Gd6Pd7Ga8Al8 (space group Fm-3m) was studied in PBE+U, where its a-axis lattice constant equals 12.90 Å.
CdZnSnO4 (space group Imma) (-4.5% [100] uniaxial strain) was studied in GGA-PBEsol, where its a-axis lattice constant equals 5.893 Å, its lattice parameter b equals 6.452 Å, its length of lattice vector c equals 9.259 Å, its density equals 6.801 g/cm³, its mean nearest-neighbour distance equals 2.045 Å and its shortest Zn–X distance (X in the first shell) equals 1.976 Å.
NbNiGe2Si2 (space group C2) (at 5 GPa) was studied in GGA-PBEsol, where its a-axis lattice constant equals 4.622 Å, its lattice parameter b equals 8.147 Å, its length of lattice vector c equals 4.968 Å, its density equals 6.961 g/cm³ and its mean nearest-neighbour distance equals 2.588 Å.
HgZn4Se4Te (space group Imm2) (+1.2% biaxial strain in the (001) plane) was studied in GGA-PBE, where its a-axis lattice constant equals 4.239 Å, its lattice parameter b equals 4.239 Å, its length of lattice vector c equals 29.32 Å, its density equals 5.709 g/cm³, its mean nearest-neighbour distance equals 2.547 Å and its shortest Te–X distance (X in the first shell) equals 2.647 Å.
Within GGA-PBEsol, ZrPtSi2 (space group Pmc21) is found to have an a-axis lattice constant of 3.049 Å, a lattice parameter b of 6.920 Å, a length of lattice vector c of 6.140 Å, a density of 8.778 g/cm³, a mean nearest-neighbour distance of 2.548 Å and a shortest Si–X distance (X in the first shell) of 2.456 Å.
Within GGA-PBEsol, Ge11Si (space group Cm) (-1% biaxial strain parallel to (010)) is found to have an a-axis lattice constant of 17.21 Å, a lattice parameter b of 4.033 Å, a length of lattice vector c of 7.944 Å, a density of 5.117 g/cm³, a mean nearest-neighbour distance of 2.426 Å and a shortest Si–X distance (X in the first shell) of 2.396 Å.
WC-type MoC was studied in GGA-PBEsol, where its a-axis lattice constant equals 2.890 Å, its length of lattice vector c equals 2.807 Å, its density equals 8.833 g/cm³ and its mean nearest-neighbour distance equals 2.180 Å. Experiment gives it a = 2.9, c = 2.81 Å (simple hexagonal) and a density of 8.65 g/cm³ (γ, hexagonal).
SnZrGe2Si2N8 (space group Pm) (+1.5% biaxial strain parallel to (010)) was studied in GGA-PBE, where its a-axis lattice constant equals 8.392 Å, its lattice parameter b equals 3.128 Å, its length of lattice vector c equals 8.431 Å, its density equals 4.520 g/cm³, its mean nearest-neighbour distance equals 1.842 Å and its shortest Sn–X distance (X in the first shell) equals 2.002 Å.
BiSi2TaO8 (space group I-4m2) was studied in GGA-PBE, where its a-axis lattice constant equals 6.868 Å, its length of lattice vector c equals 6.018 Å, its density equals 6.717 g/cm³ and its mean nearest-neighbour distance equals 1.749 Å.
β′-TaRu (-1% biaxial strain parallel to (110)) was studied in GGA-PBEsol, where its a-axis lattice constant equals 3.025 Å, its length of lattice vector c equals 3.356 Å, its density equals 15.26 g/cm³, its mean nearest-neighbour distance equals 2.699 Å, its shortest Ru–X distance (X in the first shell) equals 2.699 Å and its distance from Ru to its farthest first-shell neighbor equals 3.356 Å. As measured, unstrained TaRu (L1_0, P4/mmm) has a density of 14.83 g/cm³. As measured, unstrained TaRu (P4/mmm) has a = 3.155, c = 3.206 Å (diffraction).
BaBi2Ni2O7 (space group R32) was studied in PBE+U, where its a-axis lattice constant equals 5.629 Å and its length of lattice vector c equals 24.82 Å.
Ba2LaTaO6 (space group R-3) was studied in GGA-PBE, where its a-axis lattice constant equals 6.195 Å, its length of lattice vector c equals 14.92 Å, its density equals 6.936 g/cm³, its mean nearest-neighbour distance equals 2.201 Å, its shortest O–X distance (X in the first shell) equals 2.020 Å and its distance from O to its farthest first-shell neighbor equals 2.020 Å.
Within GGA-PBE, Hf4ZrC5 (space group I4/mmm) (+1.5% biaxial strain parallel to (001)) is found to have an a-axis lattice constant of 3.345 Å, a length of lattice vector c of 23.15 Å, a density of 11.09 g/cm³, a mean nearest-neighbour distance of 2.310 Å, a shortest Zr–X distance (X in the first shell) of 2.334 Å and a distance from Zr to its farthest first-shell neighbor of 2.365 Å.
wurtzite ZnTe (+1.6% biaxial strain parallel to (0001)) was studied in GGA-PBE, where its a-axis lattice constant equals 4.430 Å, its length of lattice vector c equals 7.118 Å, its density equals 5.298 g/cm³, its mean nearest-neighbour distance equals 2.685 Å, its shortest Zn–X distance (X in the first shell) equals 2.685 Å and its distance from Zn to its farthest first-shell neighbor equals 2.703 Å. As measured, unstrained ZnTe (P63mc) has a = 4.27, c = 6.99 Å (diffraction). As measured, unstrained ZnTe (sphalerite, F-43m) has a density of 5645 kg/m³, or 5.645 g/cm³.
rhombohedral B4C was studied in r²SCAN, where its a-axis lattice constant equals 5.632 Å, its length of lattice vector c equals 12.08 Å, its density equals 2.489 g/cm³ and its mean nearest-neighbour distance equals 1.615 Å. Experimentally, it has a = 5.6, c = 12.12 Å and a density of 2.52 g/cm³ (boron carbide type).
Within GGA-PBE, RuNi6Al (space group P4/mmm) is found to have an a-axis lattice constant of 5.066 Å, a length of lattice vector c of 3.611 Å, a density of 8.606 g/cm³ and a mean nearest-neighbour distance of 2.532 Å.
Within GGA-PBEsol, Ti4Nb4Si5Ge3 (space group Pm) (+0.75% [100] uniaxial strain) is found to have an a-axis lattice constant of 8.870 Å, a lattice parameter b of 3.539 Å, a length of lattice vector c of 8.823 Å, a density of 6.224 g/cm³, a mean nearest-neighbour distance of 2.574 Å and a shortest Ge–X distance (X in the first shell) of 2.539 Å.
Within r²SCAN, α-WO3 (space group P4/ncc) is found to have an a-axis lattice constant of 5.244 Å, a length of lattice vector c of 7.909 Å, a density of 7.082 g/cm³ and a mean nearest-neighbour distance of 1.830 Å. Experiment gives it a = 5.288, c = 7.863 Å (diffraction). Experiment gives WO3 (P21/c) a density of 7.27 g/cm³.
Hf2Zr3O10 (space group I4/mmm) was studied in GGA-PBEsol, where its a-axis lattice constant equals 3.569 Å, its length of lattice vector c equals 25.24 Å, its density equals 8.164 g/cm³, its mean nearest-neighbour distance equals 2.182 Å, its shortest Hf–X distance (X in the first shell) equals 2.179 Å and its distance from Hf to its farthest first-shell neighbor equals 2.179 Å.
Within GGA-PBEsol, FeB-type YNi (space group Pnma) (+1.6% biaxial strain in the (001) plane) is found to have an a-axis lattice constant of 7.146 Å, a lattice parameter b of 4.139 Å, a length of lattice vector c of 5.291 Å, a density of 6.264 g/cm³, a mean nearest-neighbour distance of 2.642 Å and a shortest Y–X distance (X in the first shell) of 2.796 Å. In experiments on YNi (Pnma), a = 7.12 Å (single crystal, single-crystal rotation and Weissenberg X-ray photographs, on the paper's own axes).
PbSnF4 (space group C2221) (-2% biaxial strain parallel to (010)) was studied in r²SCAN, where its a-axis lattice constant equals 6.968 Å, its lattice parameter b equals 7.264 Å, its length of lattice vector c equals 8.020 Å, its density equals 6.576 g/cm³, its mean nearest-neighbour distance equals 2.195 Å and its shortest Sn–X distance (X in the first shell) equals 2.116 Å. In experiments on unstrained PbSnF4 (tetragonal, P4/nmm), the density is 6.57 g/cm³ (X-ray density).
Within GGA-PBE, ZrNb2N3 (space group Immm) (+1.2% biaxial strain parallel to (100)) is found to have an a-axis lattice constant of 3.119 Å, a lattice parameter b of 4.524 Å, a length of lattice vector c of 9.718 Å, a density of 7.729 g/cm³, a mean nearest-neighbour distance of 2.218 Å and a shortest N–X distance (X in the first shell) of 2.205 Å.
InGaNAs (space group R3m) was studied in GGA-PBEsol, where its a-axis lattice constant equals 3.606 Å, its length of lattice vector c equals 19.86 Å, its density equals 6.093 g/cm³, its mean nearest-neighbour distance equals 2.235 Å, its shortest N–X distance (X in the first shell) equals 2.131 Å and its distance from N to its farthest first-shell neighbor equals 2.163 Å.
shandite-type Ni3Sn2S2 (+3% biaxial strain parallel to (11-20)) was studied in GGA-PBEsol, where its a-axis lattice constant equals 5.509 Å, its length of lattice vector c equals 13.43 Å, its density equals 6.940 g/cm³, its mean nearest-neighbour distance equals 2.318 Å, its shortest S–X distance (X in the first shell) equals 2.171 Å and its distance from S to its farthest first-shell neighbor equals 2.182 Å. When unstrained Ni3Sn2S2 (R-3m) is measured, a = 5.459, c = 13.169 Å (diffraction). When unstrained Ni3Sn2S2 (rhombohedral, R-3m) is measured, the density is 6.97 g/cm³ (calculated from X-ray cell).